Simulation summary

[r²SCAN, of the electrons alone, at long wavelengths] orthorhombic cadmium zirconium oxide CdZrO₃ (Pnma): optical anisotropy Δn = 0.031, refractive index (RI) = 2.209
[r²SCAN+D4] BiAuS2 (Fd-3m): total magnetic moment per atom = 0.00 μB/atom
[anisotropic Eliashberg theory in PBEsol] cubic NaAu₂ intermetallic (Fd3̄m): T_c obtained by solving the anisotropic Eliashberg equations = 0.0 K
[r²SCAN+rVV10] tetragonal Cs₂NbO₃Cl (P4mm): computed VBM–CBM gap = 2.09 eV
[r2SCAN meta-GGA] cubic vanadium gallium silicide V₆GaSi (Pm3̄): total magnetic moment per atom = 0.29 μB/atom
[r²SCAN with independent particles and HSE06's gap] alpha-TeO₂ (P4₁2₁2): IPA optical dielectric constant = 4.86, Abbe number (ν_d) = 19.8, spread in the absorption edge across light polarizations = 0.00 eV, absorption coefficient at 589 nm = 0.00 per μm; vs experiment: electronic permittivity 5.38 (alpha, tetragonal paratellurite, single crystal, along c, 300 K, FT-IR reflectance)
[r²SCAN, of the electrons alone, at long wavelengths] PbFCl-type BaIF: refractive index (RI) = 1.862, optical anisotropy Δn = 0.041
[r2SCAN meta-GGA] monoclinic sodium chromium tin sulfide NaCrSnS₄ (Pm): computed E_g^dir = 1.65 eV
[HSE06 hybrid DFT] orthorhombic thallium lead actinium chloride TlPbAcCl₆ (Imm2): computed VBM–CBM gap = 4.45 eV
[HSE06+D3] BiBr2Cl (Cmcm): computed E_g^dir = 3.22 eV, density ρ = 6.15 g/cm3, decomposition energy (negative if stable) = 11 meV/atom
[r2SCAN meta-GGA] orthorhombic Sr₂Pd₂Cd intermetallic (Immm): solar absorptivity of a planar surface = 42 %, −Re(ε)/Im(ε) at a wavelength of 633 nm = 0.25, R at 633 nm = 46 %, visible light transmittance of a film 10 nm thick = 42 %, reflectance difference between polarizations at 633 nm = 22 points, ratio of the two largest principal plasma energies (smaller/larger) = 0.83
[HSE06 hybrid DFT] α-PbSnF₄: computed E_g^dir = 4.38 eV; vs experiment: PbSnF4 (fluorite, Fm-3m): band gap 3.5 eV (quenched to room temperature)